Q: What does PBEsol give for ordered Sr0.5Ca0.5AlO3 (P4/mmm, #123) (+0.75% strain applied along the [001] axis)?
A: The calculated band gap is 0.0 eV.

Task: estimate the MS2 result for Cd6HgSeTe6 (Cm, #8).
Answer: calculated band gap 0.6 eV

Task: estimate the optB88-vdW result for Ta3Hf2C5 (I4/mmm, #139) (at the lattice parameters of Ta3Ti2C5).
Answer: calculated band gap 0.0 eV

Task: estimate the HSE06@PBE result for K5NaTe3 (P-62m) (on the lattice of K5NaSe3).
Answer: calculated band gap 2.1 eV

Task: estimate the r2SCAN+rVV10 result for ordered BiSbSe1.5S0.5Te (Pm, #6).
Answer: calculated band gap 0.7 eV

Q: What does HSE06+D3(BJ) give for Bi2TeI (R-3m, #166) (-3.6% biaxial (0001) strain at constant perpendicular cell length) (remark: doubtful: the step to a band edge, which was taken from another method's bands, may not hold here)?
A: The calculated band gap is 0.3 eV.

Q: What does r²SCAN give for a sheet of MoZrSe4 (at the lattice parameters of MoReSe4)?
A: The calculated band gap is 0.0 eV.

Task: estimate the PBE+D3(BJ) result for AlB3N4 (Pmm2).
Answer: calculated band gap 2.4 eV

In the lab, C (diamond, Fd-3m) at ambient pressure shows a band gap of 5.45 eV (298 K).
Task: estimate the r²SCAN result for C (Fd-3m) (at 2 GPa).
Answer: calculated band gap 4.3 eV

As measured, LaCl3 (hexagonal, P63/m) has a band gap of 7.0 eV (single crystal, Ce-doped).
Q: What does HSE06@PBE give for lanthanum trichloride (LaCl3) (P6_3/m, #176) (at the lattice parameters of LaBr3)?
A: The calculated band gap is 6.0 eV.

Q: What does LDA give for ScAl3O6 (R3, #146) (-1.5% biaxial (0001) strain at constant perpendicular cell length)?
A: The calculated band gap is 5.3 eV.

Task: estimate the HSE06@PBE result for calcium zirconium trioxide (CaZrO3) (P4mm, #99).
Answer: calculated band gap 5.2 eV

Q: What does r2SCAN+rVV10+SOC give for Y2Ge2O5 (P-3m1)?
A: The calculated band gap is 0.8 eV.

Q: What does PBE0@PBE give for SnSi2O6 (C222, #21) (at 10 GPa)?
A: The calculated band gap is 5.6 eV.

Task: estimate the HSE06@PBE result for ordered Sn0.5Ge0.5N (Ima2, #46) (+1.5% biaxial (001) strain at constant perpendicular cell length).
Answer: calculated band gap 1.2 eV

Q: What does LAK give for NbNi9Ga2 (P4/mmm, #123) (-2% isotropic strain within the (001) plane)?
A: The calculated band gap is 0.0 eV.

Task: estimate the PBE0@PBE result for ordered Sn0.5Ge0.5O (Cm, #8).
Answer: calculated band gap 3.1 eV

Q: What does PBE+U give for RbLiMn3O6 (C2, #5)?
A: The calculated band gap is 0.3 eV.

Task: estimate the GW (G0W0 from PBE) result for W2SSe3 (P3m1) (remark: doubtful).
Answer: calculated band gap 1.3 eV

As measured, TaFeSb (F-43m) has a band gap of 0.53 eV (room-temperature FTIR reflectance).
Task: estimate the PBEsol result for half-Heusler TaFeSb.
Answer: calculated band gap 0.9 eV

Measurements on GeS (orthorhombic) find a band gap of 1.6 eV (indirect).
Q: What does PBEsol give for GeS (P-6m2)?
A: The calculated band gap is 0.0 eV.

Task: estimate the HSE06@PBE result for ordered Al0.25Ga0.75P (P-43m, #215) (+2.4% isotropic strain within the (001) plane).
Answer: calculated band gap 1.9 eV

Task: estimate the LDA result for ordered NiGe0.5Si0.5 (Pmn2_1, #31).
Answer: calculated band gap 0.0 eV

Q: What does HSE06 give for ordered Sc0.75Al0.25N (C2/m, #12) (-2.4% biaxial (001) strain at constant perpendicular cell length)?
A: The calculated band gap is 1.2 eV.